{"compound": "monoclinic In2PtPdRh2Sb2", "space_group": "Pm", "method": "r2SCAN+rVV10", "bulk modulus [GPa]": 133}
{"compound": "tetragonal aluminum thiophosphate", "space_group": "P-42c", "method": "r2SCAN+rVV10", "volume [Å³/atom]": 24.1, "experiment": "AlPS4 (P222): volume 23.99 Å³/atom (diffraction)"}